DFT results

Within DFT-HSE06, In2Mn2N3Cl3 in #187 is found to have a largest spin moment on one atom of 3.941 μB. Within DFT-PBE, ZnGaS2Cl in P2/m (at 1.5 GPa) is found to have a calculated band gap of 0.8 eV. In the lab, unstrained WMoS4 (alloy, P63/mmc) shows a band gap of 1.4 eV (photoluminescence at ambient conditions). Within GW (G₀W₀@PBE), WMoS4 in #187 (+2% uniaxial strain along [1-100], other dimensions held) is found to have a calculated band gap of 1.3 eV. Within DFT-r2SCAN, SnSi5C6 in #8 (-2.4% biaxial strain in the (001) plane) is found to have a volume of 11 Å³/atom. Within DFT (LDA), Pb2SnZrO6 in #225 is found to have a calculated band gap of 2.5 eV. A freestanding sheet of Mo2VS4Se2 was studied in RPBE (remark: doubtful), where its work function equals 5.3 eV. As measured, CoFe (Pm-3m) has a saturation moment per atom of 2.5 μB (ordered CsCl type, 298 K, atomically ordered, approximate value). α′-CoFe was studied in WC, where its net magnetic moment equals 2.2 μB/atom. CuZn5O6 in #156 (+0.75% shear strain between [11-20] and [0001]) was studied in DFT-PBEsol, where its largest spin moment on one atom equals 0.232 μB, its energy relative to the unstrained cell equals 0.064 meV/atom and its shear stress equals 0.227 GPa. Within SevenNet-0 (machine-learned potential), TiTaCo6 in #123 (remark: without LO-TO splitting) is found to have a highest zone-center phonon frequency of 231 cm-1. InAlPAs in #31 was studied in DFT-PBEsol, where its lowest optical phonon at the zone centre (negative if imaginary) equals 36.84 cm⁻¹. Within DFT (LDA), Ge2Si in #119 is found to have a lowest optical phonon at the zone centre (negative if imaginary) of 79.97 cm⁻¹. NaScHfTiO6 in #216 was studied in DFT-PBEsol, where its mean electron effective mass equals 0.68 m_e.